Simulation summary

Task: estimate the DFT-PBEsol result for a neutral Al vacancy (site 3 of 4) in InAl4Sb5 (P1) (30-atom cell).
Answer: maximum site-projected spin moment 0.083 μB

Task: estimate the PET-OMat-S (machine-learned potential) result for cubic indium nitride.
Answer: cell volume per atom 16.1 Å³/atom
Experimentally, InN (P63mc) has a volume of 15.39 Å³/atom (diffraction).

Q: What does DFT (r2SCAN) give for HfSnGe2Si2N8 (P1) (remark: doubtful: it includes the strain energy of another functional's geometry)?
A: The energy relative to the composition-weighted average of SnGeSiN4 and HfGeSiN4 in their Cc forms is 19.71 meV atom⁻¹.

Task: estimate the DFT (LDA) result for a nitrogen-for-oxygen substitution (next to 1 Ir and 2 Pt) in IrPtO4 (Cmmm) (site fraction 1/16) (remark: doubtful: it includes the strain energy of another functional's geometry).
Answer: substitutional energy 1.49 eV

Task: estimate the DFT-PBEsol result for Co substituting for Ni (site 2 of 5) in MnFe3Ni12 (P4/mmm) (8.33% Co).
Answer: lattice parameter along the a axis 3.481 Å, lattice constant c 14.05 Å, average of the 12 shortest interatomic distances from the doping site 2.483 Å and change in average atomic volume -0.295 %

Task: estimate the MACE-MPA-0+D3(BJ) (machine-learned potential) result for the (10-10) MgCaO2 surface (R-3m) (4.6 Å thick layer).
Answer: surface energy per unit area 2.01 J/m2

Task: estimate the PET-OMAD-S+D3(BJ) (machine-learned potential) result for PtS2 (P-3m1).
Answer: cell volume per atom 16.1 Å³/atom
In experiments on PtS2 (P-3m1), the volume is 18.26 Å³/atom (diffraction).

Task: estimate the RPBE result for NiFe (P-6m2).
Answer: net spin moment 1.59 μB/atom
When Fe0.5Ni0.5 (alloy, Fm-3m) is measured, the saturation moment per atom is 1.69 μB (experimental value quoted from Swartzendruber et al.).

Task: estimate the r²SCAN0 result for SnGeSi2O8 (Cmm2).
Answer: computed maximum bandgap in the neighbourhood of the Fermi energy 5.288 eV and computed gap between the highest occupied and lowest unoccupied levels 5.288 eV

Task: estimate the DFT (r2SCAN) result for the (110) VGeSi surface (F222) (4.1 Å thick layer) (remark: doubtful: it includes the strain energy of another functional's geometry).
Answer: surface energy per unit area 1.65 J/m2

Task: estimate the hybrid DFT (HSE06) result for a tin-for-indium substitution in InAlS3 (R32) (site fraction 1/6).
Answer: computed maximum bandgap in the neighbourhood of the Fermi energy 1.259 eV and computed gap between the highest occupied and lowest unoccupied levels 0.000 eV

Q: What does DFT-PBEsol give for a neutral C interstitial in TaSi2 (P3112) (27-atom cell, Ta-rich)?
A: The formation enthalpy is 3.55 eV.